DFT results

| formula | space group | case | method | remark | result | measured |
|---|---|---|---|---|---|---|
| BaReO3 | P63mc | -1% biaxial strain in the (0001) plane | PBEsol | - | lattice constant a 5.684 Å; lattice parameter c 5.362 Å; theoretical density 8.226 g/cm³; average distance from each atom to its closest neighbor 2.158 Å; minimum first-shell coordination distance d_min of Re 2.008 Å; longest Re–neighbour distance in the first coordination sphere 2.027 Å | - |
| ordered Cd0.5Zn0.5Cl2 | C2/m | - | PBE+D3(BJ) | doubtful | hole effective mass (harmonic mean over directions) 1.404 mₑ | - |
| Cu1 Ga2 O4 | Fd-3m | in the unit cell of CuRh2O4 | PBEsol | - | net magnetic moment μ 0.14 μB per atom | - |
| Bi1 Na1 Se1 Te1 | P3m1 | - | PBEsol | - | formation energy -0.40 eV/atom | - |
| Ca1 O3 Ti1 | R3m | - | AM05 | - | average volume per atom 11.5 Å³ per atom | Ca1 O3 Ti1 (Pnma): volume = 11.18 Å³/atom (298 K, diffraction) |
| Al2 Ge2 Ni7 | P-6m2 | - | PET-OMat-S (machine-learned potential) | without LO-TO splitting | highest-frequency Γ mode without LO–TO splitting 390 cm-1 | - |
| TiSiTaC3 | C222 | - | PBE | - | formation energy 0.00 eV/atom | - |
| Cu1 O2 Sn1 | - | two-dimensional (2D) nanosheet, isotropic in-plane strain of +0.75% | PBEsol | - | average distance from each atom to its closest neighbor 2.009 Å; vertical distance between the top and bottom atoms 1.505 Å; minimum first-shell coordination distance d_min of Cu 1.933 Å; longest Cu–neighbour distance in the first coordination sphere 1.933 Å | - |
| Mg1 O6 Zn5 | P3m1 | -2% (0001) biaxial strain | rigid-ion Morse (force field) | - | average volume per atom 11.5 Å³ per atom | - |
| CuPt-ordered InP0.5As0.5 | - | (0001) biaxial strain, ε∥ = +3%, ε⊥ = 0 | PET-OMAD-S+D3(BJ) (machine-learned potential) | without LO-TO splitting | highest-frequency Γ mode without LO–TO splitting 297 cm-1 | - |
| Al2 O6 Pb1 Zr1 | R32 | - | PBE | - | calculated energy band gap 2.20 eV | - |
| Ba1 Ge1 O3 | R32 | - | PBE+D3 | - | average volume per atom 14.9 Å³ per atom | - |
| Co3 Ge1 Ni3 Si2 | Pm | - | PBEsol | - | formation energy -0.40 eV/atom | - |
| Ba3 Cr2 O14 Si4 | C2 | - | PBE+U | - | maximum site-projected spin moment 2.950 μ_B | - |
| Li1 Mo1 O8 P2 | P2_1/c | - | PBE | - | calculated energy band gap 0.22 eV | - |
| CsPbClBr2 | P4/mmm | -3% uniaxial strain along [100] | PBE | - | hole effective mass (harmonic mean over directions) 0.167 mₑ; energy difference ΔE with respect to the unstrained lattice 5.797 meV/atom; tension-positive uniaxial stress -1.551 GPa | - |
| O2 Pb1 Zn1 | P4mm | -1% [100] uniaxial strain | LDA | - | calculated energy band gap 1.40 eV | - |
| NiAs-type MgTe | - | - | PBEsol | - | static dielectric constant 18.9 | MgTe (β, wurtzite, P63mc): static permittivity = 6.1 |
| Hf1 Si4 Ta2 Zr1 | Pmm2 | - | SCAN | - | density of states N(E) averaged over approximately EF ± 0.2 eV 0.399 states/eV per atom | - |
| RbLiCu2Te2 | P-3m1 | - | PBE | - | electron effective mass m* 0.13 mₑ | - |
| AgNbO3 | Pm-3m | - | SevenNet-l3i5 (machine-learned potential) | - | average volume per atom 13.0 Å³ per atom | AgNbO3 (Pbcm): volume = 12.15 Å³/atom (292 K, diffraction) |
| Al2 As1 In1 N2 | I-4m2 | in the unit cell of GaAl2N2As | LDA | - | average distance from each atom to its closest neighbor 1.991 Å; average of the 4 shortest interatomic distances from the In site 2.091 Å | - |
| cotunnite (PbCl2) | Pnma | +2.25% biaxial strain in the (010) plane | PBE | - | hole effective mass (harmonic mean over directions) 1.524 mₑ; energy difference ΔE with respect to the unstrained lattice 2.024 meV/atom; mean in-plane stress (negative in compression) 0.478 GPa | - |
| Be3MgO4 | I-42m | -1.5% biaxial strain in the (100) plane, other dimensions held | PBE0 | - | calculated energy band gap 8.70 eV | - |
| rhombohedral WS2 | - | +1% (10-10) biaxial strain | PBE+D3(BJ) | - | average volume per atom 17.7 Å³ per atom | unstrained WS2 (R3m): volume = 17.74 Å³/atom (diffraction) |
| Nb1 Re1 S4 | P-6m2 | - | PBE | - | net magnetic moment μ 0.04 μB per atom | - |
| B2 N3 Sc1 | C2/m | in the unit cell of AlB2N3 | LDA | doubtful: the cells may differ in a second way, such as a distortion that only some of them made, so their differences needn't come from the stated change | electron effective mass m* 0.86 mₑ | - |
| Al2CTe | R3m | -1% uniaxial strain along [1-100] | PBEsol | - | average volume per atom 18.8 Å³ per atom | - |
| ordered Ti0.5Zr0.5O2 | Cmmm | - | rigid-ion Morse (force field) | - | structural energy difference relative to the R-3m form -347.4 meV/atom | - |
| LaBi | Fm-3m | - | PBEsol | - | theoretical density 8.212 g/cm³; average distance from each atom to its closest neighbor 3.276 Å; lattice constant a 6.553 Å; average of the 6 shortest interatomic distances from the Bi site 3.276 Å | a = 6.58 Å (NaCl type) |
| As1 Ga1 In2 Sb2 | Imm2 | - | PET-OMat-S (machine-learned potential) | - | average volume per atom 31.9 Å³ per atom | - |
| La2S2Te | P-3m1 | - | r2SCAN | without LO-TO splitting | highest-frequency Γ mode without LO–TO splitting 249 cm-1 | - |